Calculated properties

DFT-PBEsol run on Pt2Ga3 [P-3m1, #164], biaxially strained by +0.75% in the (0001) plane finished: average volume per atom = 16 Å3/atom [experiment: unstrained Pt2Ga3 (P-3m1): volume 15.95 Å³/atom (diffraction)]
RPBE run on ordered Sc0.5Ga0.5N [R-3m, #166], biaxially strained by -0.5% in the (0001) plane finished: average volume per atom = 11 Å3/atom
PBE+D3 run on Na2O [Fm-3m, #225], at 10 GPa finished: average volume per atom = 12 Å3/atom [experiment: Na2O (Fm-3m) at ambient pressure: volume 14.25 Å³/atom (diffraction)]
optB88-vdW run on hexagonal WN [P-6m2, #187] finished: average volume per atom = 10 Å3/atom [experiment: volume 10.23 Å³/atom (diffraction)]
DFT-PBEsol run on TiSi2C3 [P3m1, #156], biaxially strained by +0.75% in the (0001) plane finished: average volume per atom = 11 Å3/atom
DFT-PBEsol run on In2SbN [P-4m2, #115] finished: average volume per atom = 24 Å3/atom
DFT (LDA) run on ilmenite-type MgGeO3, at 4 GPa finished: average volume per atom = 9 Å3/atom [experiment: MgGeO3 (R-3) at ambient pressure: volume 9.67 Å³/atom (diffraction)]
DFT-PBEsol run on InP, biaxially strained by -1.5% in the (111) plane finished: average volume per atom = 25 Å3/atom [experiment: unstrained InP (F-43m): volume 25.27 Å³/atom (diffraction)]
LAK run on AlAs, [001] axis strained uniaxially by +3% finished: average volume per atom = 24 Å3/atom [experiment: unstrained AlAs (F-43m): volume 22.67 Å³/atom (diffraction)]
PET-OMat-S (machine-learned potential) run on LaNiC2 [Amm2] finished: average volume per atom = 14 Å3/atom
DFT-PBEsol run on NiAl2 [P-3m1] finished: average volume per atom = 14 Å3/atom
DFT (LDA) run on LuAu2 [I4/mmm, #139] finished: average volume per atom = 19 Å3/atom
DFT (LDA) run on A15 Zr3Au [Pm-3n, #223] finished: average volume per atom = 20 Å3/atom [experiment: volume 20.64 Å³/atom (diffraction)]
AM05 run on SiO2 [I41/amd, #141] finished: average volume per atom = 9 Å3/atom [experiment: SiO2 (P3221): volume 12.58 Å³/atom (298 K, diffraction)]
DFT-PBEsol run on TiHfCP [P3m1, #156] finished: average volume per atom = 14 Å3/atom
DFT-PBEsol run on TiIn2 [P4/mmm] finished: average volume per atom = 24 Å3/atom
DFT-r2SCAN run on CaCN2 [R-3m] finished: average volume per atom = 15 Å3/atom [experiment: volume 14.54 Å³/atom (diffraction)]
DFT-r2SCAN run on Au5Ag [R32, #155] finished: average volume per atom = 18 Å3/atom
DFT-PBEsol run on Si2N2O [Cmc21, #36], at 1.5 GPa finished: average volume per atom = 12 Å3/atom [experiment: Si2N2O (Cmc21) at ambient pressure: volume 11.76 Å³/atom (diffraction)]
DFT (LDA) run on AlSb, at 6 GPa finished: average volume per atom = 26 Å3/atom [experiment: AlSb (F-43m) at ambient pressure: volume 28.86 Å³/atom (diffraction)]
SevenNet-0 (machine-learned potential) run on CsO3Br [R3m] finished: average volume per atom = 22 Å3/atom
DFT-r2SCAN run on rock-salt LaS [Fm-3m] finished: average volume per atom = 26 Å3/atom [experiment: volume 25.08 Å³/atom (diffraction)]
r2SCAN+D3(BJ) run on AlGaSb2 [P-4m2] finished: average volume per atom = 29 Å3/atom
SevenNet-0 (machine-learned potential) run on CsCl-type HfRu finished: average volume per atom = 17 Å3/atom [experiment: volume 16.90 Å³/atom (diffraction)]